{"formula": "Pt2RuNiSi4", "sg": "Pm", "xc": "DFT (PBEsol)", "cell volume per atom [Å^3/atom]": 14}
{"formula": "Mg4ZnO5", "sg": "Immm", "xc": "DFT (PBEsol)", "cell volume per atom [Å^3/atom]": 9}
{"formula": "zinc-blende GaN", "sg": "F-43m", "case": "(110) surface, 9.5 Å film", "xc": "PBE0@PBE", "electron affinity [eV]": 3.3, "observed": "GaN (wurtzite, P63mc): electron affinity 4.2 eV"}
{"formula": "paratellurite (tellurium dioxide)", "xc": "HSE06@PBE", "theoretical bandgap [eV]": 4.0, "observed": "optical gap 3.5 eV"}
{"formula": "Ca2AsCl", "sg": "P3m1, No. 156", "case": "neutral Cl_As defect, under +1.5% of biaxial strain in the (0001) plane (on the ordered crystal's own axes), 36-atom cell", "xc": "DFT (PBE)", "remark": "doubtful: the moment doesn't fit the electron count, so bands are partly filled on this k-mesh", "net magnetic moment of the simulation cell (spin only) [μ_B]": 1.747, "largest local magnetic moment (spin contribution) [μ_B]": 0.108}
{"formula": "C", "sg": "Fd-3m", "xc": "DFT (PBEsol)", "theoretical bandgap [eV]": 4.0, "observed": "band gap 5.47 eV (diamond)"}
{"formula": "Sb3GaSe4Te2", "case": "Br_Se defect (site 1 of 4) in a sheet, 1 in 8", "xc": "HSE06 hybrid DFT", "remark": "doubtful", "net magnetic moment of the simulation cell (spin only) [μ_B]": 0.000, "largest local magnetic moment (spin contribution) [μ_B]": 0.052}
{"formula": "orthorhombic BaCl2", "sg": "Pnma", "case": "(010) surface, 9.4 Å film", "xc": "r2SCAN meta-GGA", "ionization energy [eV]": 7.0}
{"formula": "polar orthorhombic hafnium oxide", "sg": "Pca21, No. 29", "case": "(010) face, 10.0 Å film", "xc": "DFT (PBE)", "theoretical minimum direct energy gap [eV]": 3.694, "observed": "bulk HfO2 (phase not stated): smallest direct gap 5.9 eV"}
{"formula": "Ag6GaSn", "sg": "P-6m2", "xc": "r²SCAN+rVV10", "E_form [eV per atom]": 0.0}
{"formula": "Y4As2S3", "sg": "P-6m2, No. 187", "case": "Cd_Y defect (6-fold site), 1 in 12", "xc": "r2SCAN meta-GGA", "theoretical gap between the highest occupied and lowest unoccupied levels [eV]": 0.000}
{"formula": "Sn2CdMgO6", "sg": "R3, No. 146", "case": "In_Cd defect, 1 in 4", "xc": "DFT (PBEsol)", "substitution energy E_sub [eV]": -0.2}
{"formula": "ordered Sn0.5Si0.5", "sg": "Pmma, No. 51", "xc": "DFT (PBE)", "electronic DOS in a window of about ±0.2 eV centered on the Fermi energy [states/eV per atom]": 0.130}
{"formula": "Sn2PtS2Se4", "sg": "Cm", "case": "sheet, 1 layer", "xc": "PBE+D3(BJ)", "average nearest-neighbor distance [angstrom]": 2.542, "thickness between the outermost atoms [angstrom]": 3.240, "a-axis length [angstrom]": 3.732, "b-axis lattice constant [angstrom]": 19.24}
{"formula": "Ni3CoB2", "sg": "Fmm2, No. 42", "case": "(110) face, 3.6 Å film", "xc": "DFT (PBEsol)", "specific surface energy [J/m^2]": 2.7}
{"formula": "calcium cyanamide (CaCN2)", "sg": "R-3m, No. 166", "case": "neutral V_C defect, 52-atom cell", "xc": "PBE0", "remark": "doubtful", "theoretical maximum gap around the Fermi energy [eV]": 3.549}
{"formula": "ordered W0.5Mo0.5Te2", "sg": "Pm, No. 6", "case": "neutral V_W defect (site 1 of 2), 24-atom cell, from the pure elements", "xc": "r2SCAN meta-GGA", "remark": "doubtful: it includes the strain energy of another functional's geometry", "E_f [eV]": 1.8}
{"formula": "GaInSc2O6", "sg": "R3, No. 146", "case": "neutral Ga_In defect, 40-atom cell", "xc": "HSE06 hybrid DFT", "theoretical maximum gap around the Fermi energy [eV]": 4.589, "theoretical gap between the highest occupied and lowest unoccupied levels [eV]": 4.589}
{"formula": "ZrSnSSe3", "sg": "P3m1", "case": "Al substituting for Sn, 1 in 4", "xc": "rev-vdW-DF2", "theoretical maximum gap around the Fermi energy [eV]": 0.207, "theoretical gap between the highest occupied and lowest unoccupied levels [eV]": 0.000}
{"formula": "Pb2GeSi9C12", "sg": "P3m1", "xc": "HSE06 hybrid DFT", "theoretical bandgap [eV]": 2.6}
{"formula": "alpha-cristobalite SiO2", "sg": "P41212", "case": "(001) surface, 5.3 Å film", "xc": "DFT (PBE)", "electron affinity [eV]": 4.7, "observed": "SiO2 (phase not stated): electron affinity 0.9 eV"}
{"formula": "perovskite barium zirconium sulfide", "case": "neutral V_S defect (next to 1 Zr), 40-atom cell", "xc": "vdW-DF-C09", "remark": "doubtful: the moment doesn't fit the electron count, so bands are partly filled on this k-mesh", "net magnetic moment of the simulation cell (spin only) [μ_B]": 0.684, "largest local magnetic moment (spin contribution) [μ_B]": 0.253}
{"formula": "tetragonal FeZr2", "case": "neutral Zr_i defect, 24-atom cell, Zr-rich", "xc": "r2SCAN meta-GGA", "E_f [eV]": 3.6}
{"formula": "Al2O3", "sg": "R3m", "case": "(11-20) surface, 6.0 Å film", "xc": "DFT-LDA", "remark": "doubtful: it includes the strain energy of another functional's geometry", "specific surface energy [J/m^2]": 1.8, "observed": "Al2O3 (phase not stated): mean surface energy 0.905 J/m² (polycrystal)"}